Simulation summary

* SrNbNO₂ (P4mm, No. 99): r2SCAN (remark: without LO-TO splitting) highest zone-center phonon 830 cm⁻¹
* ordered LaCoGe₀.₅Si₀.₅ (P4mm, No. 99): r2SCAN (remark: without LO-TO splitting) highest zone-center phonon 330 cm⁻¹
* BaAuGe₃ (I4mm, No. 107): PBEsol (remark: without LO-TO splitting) highest zone-center phonon 202 cm⁻¹
* HgZn3S3Te (P3m1): PET-OMAD-S+D3(BJ) (machine-learned potential) (remark: without LO-TO splitting) highest zone-center phonon 337 cm⁻¹
* Sr₃STe₂ (P3̄m1, No. 164): LDA (remark: without LO-TO splitting) highest zone-center phonon 212 cm⁻¹
* wurtzite CdS (P63mc), -0.75% uniaxial strain along [1-100]: Stillinger-Weber (force field) (remark: without LO-TO splitting) highest zone-center phonon 385 cm⁻¹; vs observed: CdS (F-43m): highest zone-centre phonon = 246 cm⁻¹ (film, 4.1 nm, 100 K, in situ resonant Raman)
* MgPt₂Ga (I4/mmm, No. 139): HSE06 (remark: without LO-TO splitting) highest zone-center phonon 309 cm⁻¹
* AgMg2GaS4 (I-42m): r2SCAN (remark: without LO-TO splitting) highest zone-center phonon 356 cm⁻¹
* CaCoRuGe₂ (I4̄m2, No. 119): MACE-MPA-0 (machine-learned potential) (remark: without LO-TO splitting) highest zone-center phonon 259 cm⁻¹
* SnGeSiO₆ (P312, No. 149), -4.5% biaxial strain in the (0001) plane, other dimensions held: HSE06 (remark: without LO-TO splitting) highest zone-center phonon 905 cm⁻¹
* Rb2TeBr4 (I4/mmm): PET-OMat-S (machine-learned potential) (remark: without LO-TO splitting) highest zone-center phonon 153 cm⁻¹
* ordered ZnSe₀.₇₅Te₀.₂₅ (Pmm2, No. 25): rVV10 (remark: without LO-TO splitting) highest zone-center phonon 223 cm⁻¹